With PET-OMat-S (machine-learned potential), we obtain for Co2NiIn (I4/mmm) an energy of formation of 0.1 eV per atom.
Calculations on Na2TaNbO6 (R-3) with DFT-PBEsol (remark: doubtful) yield a mean electron mass of 0.46 electron masses.
With MACE-MPA-0 (machine-learned potential), we obtain for Sb4O4SeTe (C2/m) a volume of 19 Å³ per atom.
Calculations on AuIn2 (R3m) ([0001] axis strained uniaxially by +0.75%) with DFT-PBE yield a density of states within about 0.2 eV of the Fermi level of 0.440 states/eV per atom, a mean Fermi velocity of 10.56 10⁵ m/s, an energy relative to the unstrained cell of 0.181 meV/atom and a uniaxial stress, positive in tension of 0.187 GPa.
With MACE-MPA-0 (machine-learned potential), we obtain for Ca3ZrSn2O9 (Cmmm) a lowest optical phonon at the zone centre (negative if imaginary) of -179.6 cm⁻¹.
With DFT-PBEsol, we obtain for AgNiAsCl (R3m) (cell parameters taken from AgNiPCl) a mean distance to the nearest neighbour of 2.355 Å and a mean distance from the As site to its 4 nearest neighbours of 2.315 Å.
Calculations on BaPbSr2Hf4O12 (I4/mmm) (+0.5% biaxial strain in the (001) plane) with DFT-r2SCAN yield a volume of 14 Å³ per atom.
Calculations on Au2In6Sn (P-3m1) (P3m1-type order, 17% pairs of dissimilar atoms) with PET-MAD-S 1.6 (machine-learned potential) yield an energy relative to the P-3m1 order with 33% unlike pairs of -3.648 meV/atom.
Calculations on Pb2HfTiO6 (P4/mmm) (at 20 GPa) with DFT-r2SCAN yield a calculated band gap of 1.9 eV.
Calculations on PdTe2 (P-3m1) (at 6 GPa) with DFT-PBEsol yield a volume of 23 Å³ per atom. Experimentally, PdTe2 (P-3m1) at ambient pressure has a volume of 23.90 Å³/atom (113 K, diffraction).
Calculations on a sheet of ZnGe2O3 with DFT-PBE yield an electron affinity of 2.8 eV.
Calculations on Mg2SnGeN4 (Pc) (biaxially strained by +1.5% in the (100) plane) with mBJ yield a mean electron mass of 0.28 electron masses.